DFT results

When Mg₇ZnO₈ [Cmmm, orthorhombic] is calculated with rigid-ion Morse (force field), the volume is 9.5 Å^3/atom.
We ran r2SCAN on TiRe₃S₄Te₄ [R3m, rhombohedral] and found that its volume is 22.5 Å^3/atom.
Experimentally, PbS (Fm-3m) has a volume of 25.98 Å³/atom (200 K, diffraction). We ran PBEsol on galena (PbS) and found that its volume is 25.7 Å^3/atom.
We ran LDA on Ba₂TiSnO₆ [P4/mmm, tetragonal] and found that its volume is 13.1 Å^3/atom.
We ran PET-OMat-S (machine-learned potential) on LiMnSeTe [Cm, monoclinic] (under uniaxial strain of -3% in the [100] direction) (remark: doubtful: it relaxed to a cell whose proportions differ from the given one's by over 8%) and found that its volume is 26.1 Å^3/atom.
As measured, Dy2O2Te (I4/mmm) has a volume of 19.09 Å³/atom (diffraction). We ran PBE on Dy2O2Te [I4/mmm] and found that its volume is 19.8 Å^3/atom.
We ran PET-OMat-S (machine-learned potential) on CoPtNi₂Si₄ [Pm, monoclinic] ((010) plane strained biaxially by +1%) and found that its volume is 12.9 Å^3/atom.
We ran MACE-MPA-0 (machine-learned potential) on GaB₂P₃ [P3m1, trigonal] and found that its volume is 14.2 Å^3/atom.
We ran r2SCAN on WMoN₂ [Cc, monoclinic] ((001) plane strained biaxially by -3%) and found that its volume is 9.8 Å^3/atom.
As measured, SiZrO4 (I41/amd) has a volume of 10.90 Å³/atom (diffraction). When SiZrO₄ [R-3m, rhombohedral] is calculated with PBE, the volume is 9.7 Å^3/atom.
We ran PBE on In2GaAs3 [P3m1] (P3m1 order with 17% unlike pairs) and found that its volume is 27.7 Å^3/atom.
We ran PET-OMat-S (machine-learned potential) on CoNi₂Cu₂ [R-3m, rhombohedral] and found that its volume is 11.2 Å^3/atom.